CaAu2O4 (I41/a): calculated and measured properties

### Lattice constant c
| source | value | notes |
|---|---|---|
| HSE06 | 10.04 Å | calculated |
| PBEsol | 10.04 Å | calculated |
| r²SCAN | 10.07 Å | calculated |
| measured | 10.043 Å | single crystal, single-crystal structure refinement |

### Volume
| source | value | notes |
|---|---|---|
| MACE-MPA-0 (machine-learned potential) | 13.58 Å³/atom | calculated |
| r2SCAN+D3(BJ) | 12.81 Å³/atom | calculated |
| PET-OMat-S (machine-learned potential) | 13.49 Å³/atom | calculated |
| PBE | 13.47 Å³/atom | calculated |
| HSE06 | 13.02 Å³/atom | calculated |
| r2SCAN+U | 13 Å³/atom | calculated |
| r2SCANh | 12.91 Å³/atom | calculated |
| r²SCAN | 13 Å³/atom | calculated |
| revPBE | 13.83 Å³/atom | calculated |
| HISS+SOC | 12.85 Å³/atom | calculated |
| r2SCAN+rVV10 | 12.79 Å³/atom | calculated |
| B3LYP | 13.54 Å³/atom | calculated |
| PW91 | 13.34 Å³/atom | calculated |
| PBEsol | 12.83 Å³/atom | calculated |
| measured | 12.86 Å³/atom | diffraction |

### Lattice constant a
| source | value | notes |
|---|---|---|
| PBEsol | 5.983 Å | calculated |
| r²SCAN | 6.011 Å | calculated |
| HSE06 | 6.028 Å | calculated |
| measured | 5.987 Å | diffraction |